Simulation summary

hexagonal GaN [P6$_3$mc] (temperature: 300) was studied in Boltzmann equation in PET-MAD, on a structure that the potential relaxed and DFT didn't, where its relative coherence contribution to the lattice thermal conductivity at 300 K (BTE, machine-learned potential) equals 0.09 %, its proportion of heat-carrying phonon scattering due to 4-phonon interactions at 300 K (Peierls-Boltzmann equation, machine-learning force field) equals 5.8 %, its phonon MFP at 50% of cumulative κ$_L$ at 300 K from the Boltzmann transport equation with an MLIP equals 250.5 nm, its phonon thermal conductivity along a at 300 K from the BTE with MLIP force constants equals 179.60 W/m-K, its κ$_L$ along b at 300 K (BTE, MLIP) equals 179.60 W/m-K and its κ$_{ph}$ ∥ c (300 K, BTE, ML potential) equals 146.50 W/m-K. In experiments on GaN (wurtzite, P63mc), the thermal conductivity is 215 W/(m K) (in the basal plane, low defect density, natural isotopes) and the thermal conductivity is 225 W/(m K) (along c, low defect density, natural isotopes).
rhombohedral LaZnAsO [R$\bar{3}$m] (temperature: 300) was studied in Boltzmann equation in PET-MAD, on a structure that the potential relaxed and DFT didn't, where its relative coherence contribution to the lattice thermal conductivity at 300 K (BTE, machine-learned potential) equals 2.40 %, its proportion of heat-carrying phonon scattering due to 4-phonon interactions at 300 K (Peierls-Boltzmann equation, machine-learning force field) equals 6.3 %, its phonon MFP at 50% of cumulative κ$_L$ at 300 K from the Boltzmann transport equation with an MLIP equals 50.4 nm, its phonon thermal conductivity along a at 300 K from the BTE with MLIP force constants equals 6.88 W/m-K, its κ$_L$ along b at 300 K (BTE, MLIP) equals 6.88 W/m-K and its κ$_{ph}$ ∥ c (300 K, BTE, ML potential) equals 3.64 W/m-K.
Within Boltzmann equation in PET-MAD, on a structure that the potential relaxed and DFT didn't, tetragonal MgCoGaO$_4$ [P4$_1$22] (temperature: 300) is found to have a relative coherence contribution to the lattice thermal conductivity at 300 K (BTE, machine-learned potential) of 1.81 %, a proportion of heat-carrying phonon scattering due to 4-phonon interactions at 300 K (Peierls-Boltzmann equation, machine-learning force field) of 2.0 %, a phonon MFP at 50% of cumulative κ$_L$ at 300 K from the Boltzmann transport equation with an MLIP of 181.0 nm, a phonon thermal conductivity along a at 300 K from the BTE with MLIP force constants of 24.76 W/m-K, a κ$_L$ along b at 300 K (BTE, MLIP) of 24.76 W/m-K and a κ$_{ph}$ ∥ c (300 K, BTE, ML potential) of 30.36 W/m-K.
Within Boltzmann equation in PET-MAD, on a structure that the potential relaxed and DFT didn't, triclinic Tl$_2$Ba$_2$Bi$_2$Mg$_{11}$F$_{34}$ [P$\bar{1}$] (temperature: 300) is found to have a relative coherence contribution to the lattice thermal conductivity at 300 K (BTE, machine-learned potential) of 60.30 %, a proportion of heat-carrying phonon scattering due to 4-phonon interactions at 300 K (Peierls-Boltzmann equation, machine-learning force field) of 7.5 %, a phonon MFP at 50% of cumulative κ$_L$ at 300 K from the Boltzmann transport equation with an MLIP of 6.3 nm, a phonon thermal conductivity along a at 300 K from the BTE with MLIP force constants of 1.16 W/m-K, a κ$_L$ along b at 300 K (BTE, MLIP) of 1.14 W/m-K and a κ$_{ph}$ ∥ c (300 K, BTE, ML potential) of 1.07 W/m-K.
rhombohedral LaCuO$_2$ [R$\bar{3}$m] (temperature: 300) was studied in Boltzmann equation in PET-MAD, on a structure that the potential relaxed and DFT didn't, where its relative coherence contribution to the lattice thermal conductivity at 300 K (BTE, machine-learned potential) equals 0.84 %, its proportion of heat-carrying phonon scattering due to 4-phonon interactions at 300 K (Peierls-Boltzmann equation, machine-learning force field) equals 19.5 %, its phonon MFP at 50% of cumulative κ$_L$ at 300 K from the Boltzmann transport equation with an MLIP equals 154.8 nm, its phonon thermal conductivity along a at 300 K from the BTE with MLIP force constants equals 14.14 W/m-K, its κ$_L$ along b at 300 K (BTE, MLIP) equals 14.14 W/m-K and its κ$_{ph}$ ∥ c (300 K, BTE, ML potential) equals 15.94 W/m-K.
Within Boltzmann equation in PET-MAD, on a structure that the potential relaxed and DFT didn't, cubic Ca$_3$N$_2$ [Ia$\bar{3}$] (temperature: 300) is found to have a relative coherence contribution to the lattice thermal conductivity at 300 K (BTE, machine-learned potential) of 15.03 %, a proportion of heat-carrying phonon scattering due to 4-phonon interactions at 300 K (Peierls-Boltzmann equation, machine-learning force field) of 2.0 %, a phonon MFP at 50% of cumulative κ$_L$ at 300 K from the Boltzmann transport equation with an MLIP of 43.9 nm, a phonon thermal conductivity along a at 300 K from the BTE with MLIP force constants of 5.48 W/m-K, a κ$_L$ along b at 300 K (BTE, MLIP) of 5.48 W/m-K and a κ$_{ph}$ ∥ c (300 K, BTE, ML potential) of 5.48 W/m-K.
Within Boltzmann equation in PET-MAD, on a structure that the potential relaxed and DFT didn't, rhombohedral BaRu$_3$PtAs$_{12}$ [R$\bar{3}$] (temperature: 300, grain: 50) is found to have a relative coherence contribution to the lattice thermal conductivity at 300 K (BTE, machine-learned potential) of 2.12 %, a proportion of heat-carrying phonon scattering due to 4-phonon interactions at 300 K (Peierls-Boltzmann equation, machine-learning force field) of 3.8 %, a phonon MFP at 50% of cumulative κ$_L$ at 300 K from the Boltzmann transport equation with an MLIP of 127.9 nm, a phonon thermal conductivity along a at 300 K from the BTE with MLIP force constants of 10.95 W/m-K, a κ$_L$ along b at 300 K (BTE, MLIP) of 10.95 W/m-K and a κ$_{ph}$ ∥ c (300 K, BTE, ML potential) of 11.94 W/m-K.
HgZn2PdO4 [P2/m] (temperature: 300) was studied in Boltzmann equation in PET-MAD, on a structure that the potential relaxed and DFT didn't, where its relative coherence contribution to the lattice thermal conductivity at 300 K (BTE, machine-learned potential) equals 0.75 %, its proportion of heat-carrying phonon scattering due to 4-phonon interactions at 300 K (Peierls-Boltzmann equation, machine-learning force field) equals 9.9 %, its phonon MFP at 50% of cumulative κ$_L$ at 300 K from the Boltzmann transport equation with an MLIP equals 34.8 nm, its phonon thermal conductivity along a at 300 K from the BTE with MLIP force constants equals 10.68 W/m-K, its κ$_L$ along b at 300 K (BTE, MLIP) equals 23.77 W/m-K and its κ$_{ph}$ ∥ c (300 K, BTE, ML potential) equals 9.89 W/m-K.
cubic La$_2$Sn$_2$O$_7$ [Fd$\bar{3}$m] (temperature: 300) was studied in Boltzmann equation in PET-MAD, on a structure that the potential relaxed and DFT didn't, where its relative coherence contribution to the lattice thermal conductivity at 300 K (BTE, machine-learned potential) equals 7.68 %, its proportion of heat-carrying phonon scattering due to 4-phonon interactions at 300 K (Peierls-Boltzmann equation, machine-learning force field) equals 8.5 %, its phonon MFP at 50% of cumulative κ$_L$ at 300 K from the Boltzmann transport equation with an MLIP equals 55.9 nm, its phonon thermal conductivity along a at 300 K from the BTE with MLIP force constants equals 5.99 W/m-K, its κ$_L$ along b at 300 K (BTE, MLIP) equals 5.99 W/m-K and its κ$_{ph}$ ∥ c (300 K, BTE, ML potential) equals 5.99 W/m-K.
triclinic Cs$_3$AuAl$_4$O$_8$ [P$\bar{1}$] (temperature: 300) was studied in Boltzmann equation in PET-MAD, on a structure that the potential relaxed and DFT didn't, where its relative coherence contribution to the lattice thermal conductivity at 300 K (BTE, machine-learned potential) equals 30.33 %, its proportion of heat-carrying phonon scattering due to 4-phonon interactions at 300 K (Peierls-Boltzmann equation, machine-learning force field) equals 8.2 %, its phonon MFP at 50% of cumulative κ$_L$ at 300 K from the Boltzmann transport equation with an MLIP equals 2.1 nm, its phonon thermal conductivity along a at 300 K from the BTE with MLIP force constants equals 1.63 W/m-K, its κ$_L$ along b at 300 K (BTE, MLIP) equals 0.47 W/m-K and its κ$_{ph}$ ∥ c (300 K, BTE, ML potential) equals 1.40 W/m-K.
monoclinic ordered LuI$_{0.5}$Br$_{2.5}$ [Cc] (temperature: 300) was studied in Boltzmann equation in PET-MAD, on a structure that the potential relaxed and DFT didn't, where its relative coherence contribution to the lattice thermal conductivity at 300 K (BTE, machine-learned potential) equals 13.71 %, its proportion of heat-carrying phonon scattering due to 4-phonon interactions at 300 K (Peierls-Boltzmann equation, machine-learning force field) equals 17.1 %, its phonon MFP at 50% of cumulative κ$_L$ at 300 K from the Boltzmann transport equation with an MLIP equals 17.0 nm, its phonon thermal conductivity along a at 300 K from the BTE with MLIP force constants equals 0.42 W/m-K, its κ$_L$ along b at 300 K (BTE, MLIP) equals 0.66 W/m-K and its κ$_{ph}$ ∥ c (300 K, BTE, ML potential) equals 0.93 W/m-K.
trigonal AlIrWO$_6$ [P312] (temperature: 300) was studied in Boltzmann equation in PET-MAD, on a structure that the potential relaxed and DFT didn't, where its relative coherence contribution to the lattice thermal conductivity at 300 K (BTE, machine-learned potential) equals 1.00 %, its proportion of heat-carrying phonon scattering due to 4-phonon interactions at 300 K (Peierls-Boltzmann equation, machine-learning force field) equals 2.0 %, its phonon MFP at 50% of cumulative κ$_L$ at 300 K from the Boltzmann transport equation with an MLIP equals 84.0 nm, its phonon thermal conductivity along a at 300 K from the BTE with MLIP force constants equals 21.58 W/m-K, its κ$_L$ along b at 300 K (BTE, MLIP) equals 21.58 W/m-K and its κ$_{ph}$ ∥ c (300 K, BTE, ML potential) equals 21.67 W/m-K.
tetragonal ZnSnP$_2$ [I$\bar{4}$2d] (temperature: 300) was studied in Boltzmann equation in PET-MAD, on a structure that the potential relaxed and DFT didn't, where its relative coherence contribution to the lattice thermal conductivity at 300 K (BTE, machine-learned potential) equals 0.56 %, its proportion of heat-carrying phonon scattering due to 4-phonon interactions at 300 K (Peierls-Boltzmann equation, machine-learning force field) equals 14.0 %, its phonon MFP at 50% of cumulative κ$_L$ at 300 K from the Boltzmann transport equation with an MLIP equals 350.8 nm, its phonon thermal conductivity along a at 300 K from the BTE with MLIP force constants equals 35.38 W/m-K, its κ$_L$ along b at 300 K (BTE, MLIP) equals 35.38 W/m-K and its κ$_{ph}$ ∥ c (300 K, BTE, ML potential) equals 34.93 W/m-K. When it is measured, the thermal conductivity is 4.2 W/(m K) (polycrystal, 300 K, flash thermal diffusivity).
rhombohedral ordered In$_{0.5}$Ga$_{0.5}$P [R3m] (temperature: 300) was studied in Boltzmann equation in PET-MAD, on a structure that the potential relaxed and DFT didn't, where its relative coherence contribution to the lattice thermal conductivity at 300 K (BTE, machine-learned potential) equals 0.00 %, its proportion of heat-carrying phonon scattering due to 4-phonon interactions at 300 K (Peierls-Boltzmann equation, machine-learning force field) equals 19.0 %, its phonon MFP at 50% of cumulative κ$_L$ at 300 K from the Boltzmann transport equation with an MLIP equals 279.8 nm, its phonon thermal conductivity along a at 300 K from the BTE with MLIP force constants equals 34.82 W/m-K, its κ$_L$ along b at 300 K (BTE, MLIP) equals 34.82 W/m-K and its κ$_{ph}$ ∥ c (300 K, BTE, ML potential) equals 29.14 W/m-K.
Within Boltzmann equation in PET-MAD, on a structure that the potential relaxed and DFT didn't, tetragonal Be$_4$Sc$_2$CO$_2$N$_2$ [I4/mmm] (temperature: 300) is found to have a relative coherence contribution to the lattice thermal conductivity at 300 K (BTE, machine-learned potential) of 1.36 %, a proportion of heat-carrying phonon scattering due to 4-phonon interactions at 300 K (Peierls-Boltzmann equation, machine-learning force field) of 7.2 %, a phonon MFP at 50% of cumulative κ$_L$ at 300 K from the Boltzmann transport equation with an MLIP of 23.9 nm, a phonon thermal conductivity along a at 300 K from the BTE with MLIP force constants of 35.98 W/m-K, a κ$_L$ along b at 300 K (BTE, MLIP) of 35.98 W/m-K and a κ$_{ph}$ ∥ c (300 K, BTE, ML potential) of 11.41 W/m-K.
tetragonal ZnBeTe$_2$ [I$\bar{4}$2d] (temperature: 300) was studied in Boltzmann equation in PET-MAD, on a structure that the potential relaxed and DFT didn't, where its relative coherence contribution to the lattice thermal conductivity at 300 K (BTE, machine-learned potential) equals 0.77 %, its proportion of heat-carrying phonon scattering due to 4-phonon interactions at 300 K (Peierls-Boltzmann equation, machine-learning force field) equals 9.1 %, its phonon MFP at 50% of cumulative κ$_L$ at 300 K from the Boltzmann transport equation with an MLIP equals 290.3 nm, its phonon thermal conductivity along a at 300 K from the BTE with MLIP force constants equals 18.03 W/m-K, its κ$_L$ along b at 300 K (BTE, MLIP) equals 18.03 W/m-K and its κ$_{ph}$ ∥ c (300 K, BTE, ML potential) equals 16.19 W/m-K.